Calculated properties

Task: estimate the HSE03 result for Rh2ZnPdBi8 in I4/mmm.
Answer: theoretical band-gap energy 0.00 eV

Q: What does TASK give for BeCd5Te6 in P3m1?
A: The theoretical band-gap energy is 2.09 eV.

Task: estimate the DD-r2SCANH result for C3BrN in P21/m (at 8 GPa).
Answer: theoretical band-gap energy 4.27 eV

Task: estimate the TASK result for Zn3InAlTe6 in R3.
Answer: theoretical band-gap energy 2.18 eV

Q: What does B1WC give for C6H16O4P2 in P-1 (at 4 GPa)?
A: The theoretical band-gap energy is 4.43 eV.

Task: estimate the WC result for Sr2FeZnO6 in Fm-3m (at 3 GPa).
Answer: theoretical band-gap energy 0.00 eV

Task: estimate the GGA-PBEsol result for FeRh2Al in P4/mmm (spins parallel).
Answer: theoretical band-gap energy 0.00 eV

Task: estimate the HSE06 result for WMo3S2Te6 in Imm2 (+1.5% biaxial strain in the (010) plane).
Answer: theoretical band-gap energy 0.68 eV

Task: estimate the M06-SX result for InGa5Te3Se3 in Cm (+1% biaxial strain in the (001) plane, other dimensions held).
Answer: theoretical band-gap energy 1.75 eV

Task: estimate the GGA-PBEsol result for chalcopyrite CuGaTe2 (+1% uniaxial strain along [110]).
Answer: theoretical band-gap energy 0.31 eV
As measured, CuGaTe2 (I-42d) has a band gap of 1.24 eV (300 K, p-type).

Task: estimate the DD-r2SCANH result for InS in Pnnm.
Answer: theoretical band-gap energy 2.34 eV
In the lab, InS (Pnnm) shows a band gap of 1.9 eV (orthorhombic).

Task: estimate the HSEsol result for Zr2Mo3WO16 in P1.
Answer: theoretical band-gap energy 4.38 eV

Q: What does optB86b-vdW give for HfVCr2N2 in Amm2?
A: The theoretical band-gap energy is 0.00 eV.

Q: What does HSE06 give for PdPt2PTe in P21/m?
A: The theoretical band-gap energy is 0.00 eV.

Task: estimate the vdW-DF3-opt1 result for In2AlAs2Sb in P-3m1 (-1.5% biaxial strain in the (0001) plane).
Answer: theoretical band-gap energy 0.00 eV

Q: What does HSE06 give for Mg4PdCu3 in P4/mmm?
A: The theoretical band-gap energy is 0.00 eV.

Q: What does mBEEF give for Sn4Pb2STe5 in P3m1 (-1.5% uniaxial strain along [11-20]) (remark: doubtful: the cells may differ in a second way, such as a distortion that only some of them made, so their differences needn't come from the stated change)?
A: The theoretical band-gap energy is 0.32 eV.

Q: What does HSE12s give for ordered SnS0.2Te0.8 in Imm2?
A: The theoretical band-gap energy is 0.00 eV.

Task: estimate the GGA-PBEsol result for MgNiSn2O6 in R3 (spins alternating (10-10) planes).
Answer: theoretical band-gap energy 0.96 eV

Q: What does MS1 give for wurtzite BeO in P63mc?
A: The theoretical band-gap energy is 8.49 eV.
Measurements on it find a band gap of 10.6 eV (wurtzite).

Q: What does GGA-PBEsol give for Mg3RuPd2Pb3 in P-62m (on the lattice of Mg3RuPd2Sn3)?
A: The theoretical band-gap energy is 0.00 eV.

Task: estimate the PBEsol+DMFT result for Ti2NbTe4 in C2/m.
Answer: theoretical band-gap energy 0.00 eV

Q: What does HSE06+D3 give for LaZnGeI in R-3m (+3.6% biaxial strain in the (0001) plane, other dimensions held)?
A: The theoretical band-gap energy is 1.01 eV.

Q: What does HSE06 give for Al5GaN5As in P1 (+1.2% biaxial strain in the (001) plane)?
A: The theoretical band-gap energy is 1.73 eV.